First-principles data

orthorhombic ordered Hf0.75Zr0.25O2 (No. 38); SevenNet-0 (machine-learned potential); mean atomic volume 11 Å³/atom
zinc-blende ZnO; PBE+D3; mean atomic volume 12 Å³/atom; vs experiment: ZnO (P63mc): volume = 11.90 Å³/atom (298 K, diffraction)
double perovskite Ba2FeMoO6 (Fm-3m); PBEsol; mean atomic volume 13 Å³/atom; vs experiment: volume = 13.13 Å³/atom (diffraction)
monoclinic ordered GeS0.75Se0.25 (No. 12); r2SCAN; mean atomic volume 20 Å³/atom